DFT results

At the HSE06@PBE level, the (010) face of HfZrO4 (HZO) [No. 11] (slab thickness = 3.6 Å) shows a computed electronic band gap of 5.44 eV.

At the DFT-PBE level, the chalcopyrite zinc germanium phosphide (110) surface (slab thickness = 5.8 Å) shows a computed electronic band gap of 0.33 eV. As measured, bulk ZnGeP2 (I-42d) has a band gap of 2.0 eV (single crystal, absorption edge and electroreflectance).